copper manganite in Imma | r2SCAN+rVV10 | ΔE_f -1.7 eV atom⁻¹
YbGa2 in P63/mmc | PBE | G-modulus 44.1 GPa | elastic modulus 105 GPa
Sc2AgAl3 in P63/mmc | r2SCAN | crystallographic density D_x 4.27 g/cm^3 | energy of cohesion 4.09 eV atom⁻¹ | electronic density of states at the Fermi level N(E_F) 0.68 per eV per atom
Th2Pt5In4 in P3m1 | r2SCAN | calculated bandgap energy 0.0 eV
Hf3TaO4N3 in R3m | HSE06 | ΔE_f -2.4 eV atom⁻¹
Mg2PdN2 in Cmc21 | HSEsol | calculated bandgap energy 2.4 eV
SrMn2P2 in P-3m1 | r2SCAN+rVV10 | crystallographic density D_x 4.13 g/cm^3 | energy of cohesion 4.17 eV atom⁻¹
hydrophilite (calcium dichloride) | r2SCAN+rVV10 | net magnetic moment μ 0.0 μ_B/atom
BaAlSi5O2N7 in P1 | r2SCAN | ΔE_f -1.8 eV atom⁻¹
TlCd2SbTe4 in R-3m | r2SCAN+rVV10 | bulk elastic modulus 37 GPa
KBeF3 in Pm-3m | HSE06 | calculated direct band gap 10.65 eV | crystallographic density D_x 3.46 g/cm^3 | formation energy ΔE_cp relative to the most competing phases 350 meV atom⁻¹
MnFeAs in Pnma | r2SCAN (remark: the magnetic order is undecided) | net magnetic moment μ 1.3 μ_B/atom
strontianite (SrCO3) in Pnma | DD-r2SCANH with spin-orbit coupling | E_g^dir − E_g (DD-r2SCANH) 0.03 eV
rhombohedral K2Sn2O3 | PBE | calculated bandgap energy 1.2 eV
L21 Cu2TiIn | PBE | average volume per atom 15 A^3/atom; vs expt.: volume = 15.05 Å³/atom (diffraction)
KCdP in P4/nmm | r2SCAN+rVV10 | bulk elastic modulus 36 GPa
Rb2NaRhCl6 in Fm-3m | PBE | average volume per atom 27 A^3/atom
RbAgHgTe2 in Pnma | r2SCAN+rVV10 | crystallographic density D_x 6.88 g/cm^3 | formation energy ΔE_cp relative to the most competing phases -3 meV atom⁻¹ | energy of cohesion 2.49 eV atom⁻¹
NbWCl6 in C2 | r2SCAN+U+rVV10 | highest magnetic moment on any atom 1.54 μ_B | μ_0M_s 0.00 T
MnRhP in P-62m | r2SCAN | crystallographic density D_x 7.82 g/cm^3 | energy of cohesion 4.76 eV atom⁻¹ | electronic density of states at the Fermi level N(E_F) 0.41 per eV per atom
Os3Sb2As4 in P-1, spin-paired calculation | r2SCAN | ΔE_f -0.2 eV atom⁻¹
CaHgSn in P63mc | PBE | crystallographic density D_x 7.34 g/cm^3 | formation energy ΔE_cp relative to the most competing phases -40 meV atom⁻¹ | energy of cohesion 2.28 eV atom⁻¹ | electronic density of states at the Fermi level N(E_F) 0.19 per eV per atom
K2Ga3Te4 in R-3m | r2SCAN+rVV10 | crystallographic density D_x 4.36 g/cm^3 | formation energy ΔE_cp relative to the most competing phases 51 meV atom⁻¹ | energy of cohesion 3.02 eV atom⁻¹
ScCr3S6 in R-3 | r2SCAN+rVV10 | ΔE_f -1.3 eV atom⁻¹